{"compound": "HgAg₂SiTe₄(1 0 2) slab", "space_group": "I4̄2m", "method": "r²SCAN", "adsorption energy of whole CH4 in r2SCAN [eV]": -0.09}
{"compound": "2H-silver ferrite", "method": "r2SCAN+U", "density [g/cm³]": 6.51, "energy above competing phases [meV/atom]": -30, "measured": "AgFeO2 (delafossite, R-3m): density = 6.39 g/cm³ (single crystal, Berman balance in toluene)"}
{"compound": "Zr4CN3", "space_group": "R-3m", "system": "interstitial He", "method": "r²SCAN", "binding energy of one added He atom [eV]": -3.81, "volume that one added He atom takes up [Å³]": 5.2, "change of the cell's net moment with one He atom added [μB]": 0.00}
{"compound": "ScAuO₂", "space_group": "R3̄m", "method": "r²SCAN", "volume [Å³ per atom]": 14}
{"compound": "Zn₄CdTe₄Se", "space_group": "Imm2", "system": "Te-site P (PTe)", "method": "a hydrogen-like model (on r2SCAN+rVV10's band mass)", "remark": "a hydrogen-like estimate", "defect's acceptor level, above the valence-band top [eV]": 0.04, "defect's deepest level, from the nearer band edge [eV]": 0.04}
{"compound": "AlInAg₂Te₄", "space_group": "I4̄", "method": "DD-r2SCANH with spin-orbit coupling", "excess of the least direct gap over the band gap by DD-r2SCANH [eV]": 0.00}
{"compound": "CdAsS₃", "space_group": "C2/m", "method": "HSE06", "calculated band gap [eV]": 2.6}
{"compound": "Ti2Te", "space_group": "Pnma", "system": "no spin", "method": "r²SCAN", "calculated band gap [eV]": 0.0}
{"compound": "Hg₇CaSr₈S₁₆", "space_group": "P1̄", "method": "a fit to the RPA's screening (on r2SCAN's bands)", "inverse range of the screening [Å⁻¹]": 1.24}
{"compound": "Ti₂ScO₅", "space_group": "Cmcm", "method": "r²SCAN", "energy of formation [eV per atom]": -3.4}
{"compound": "Mg2Ti3O8", "space_group": "P63mc", "system": "interstitial Co", "method": "the study of a defect (r2SCAN, against HSE06's band edges)", "defect's formation energy in mid-gap, under the growth that favours it [eV]": -1.15, "interstitial's formation energy in mid-gap, from its element [eV]": -1.15}
{"compound": "NiGeO₃", "space_group": "R3̄", "method": "r2SCAN+U+rVV10", "net moment [μB per atom]": 0.0}
{"compound": "Zn₁₅Au₂Y₂", "space_group": "R3̄m", "method": "r²SCAN", "density [g/cm³]": 8.56, "energy above competing phases [meV/atom]": 3, "cohesive energy [eV/atom]": 2.27, "states at Fermi level [per eV per atom]": 0.31}
{"compound": "Tl₂GeS₃", "space_group": "P1̄", "method": "r²SCAN", "calculated least direct gap [eV]": 2.19}
{"compound": "IrBe₈Zn₇S₁₆", "space_group": "P1", "method": "r²SCAN", "volume [Å³ per atom]": 17}
{"compound": "pseudobrookite-type trititanium pentoxide", "system": "double counting: following, kelvin: 600", "method": "r2SCAN+DMFT at 600 K, paramagnetic", "paramagnet's gap by DMFT [eV]": 0.0, "measured": "Ti3O5 (C2/m): band gap = 0.3 eV (single crystal, 295 K, onset of optical conductivity from polarized reflectivity)"}
{"compound": "rock-salt HfC", "space_group": "Fm-3m", "system": "(100) surface", "method": "r²SCAN", "remark": "on (100), with the saddle 0.41 eV below the gas", "barrier to splitting gaseous H2O in r2SCAN [eV]": 0.00}
{"compound": "S4N2", "space_group": "P42nm", "method": "r2SCAN+rVV10", "energy of formation [eV per atom]": 0.4}
{"compound": "Ca₄As₃", "space_group": "Pbam", "system": "H interstitial defect (Hᵢ)", "method": "r2SCAN+rVV10, against HSE06's band edges", "defect's deepest level, from the nearer band edge [eV]": 0.44, "defect's donor level, below the conduction-band bottom [eV]": 0.44, "defect's acceptor level, above the valence-band top [eV]": 0.84, "formation energy of interstitial H⁺ at the valence-band top [eV]": 0.30}
{"compound": "B20 cobalt monosilicide(2 0 1) slab", "space_group": "P2₁3", "method": "RPBE", "adsorption energy of H by RPBE [eV]": -0.45}
{"compound": "Nb₃Sb₂Te₅(2 1 1) slab", "space_group": "I4̄3m", "method": "r²SCAN", "remark": "may be polar", "surface energy [J/m²]": 0.9}
{"compound": "MAX-phase Hf₂GeC(101̄0) slab", "method": "r²SCAN", "surface energy [J/m²]": 1.8}
{"compound": "MgZnTe2", "space_group": "P-4m2", "system": "neutral Zn vacancy, Zn-rich", "method": "r2SCAN+rVV10", "defect formation energy [eV]": 3.1}
{"compound": "GaHf₂C", "space_group": "P6₃/mmc", "method": "PBEsol", "density [g/cm³]": 11.44, "energy above competing phases [meV/atom]": 6, "states at Fermi level [per eV per atom]": 0.27}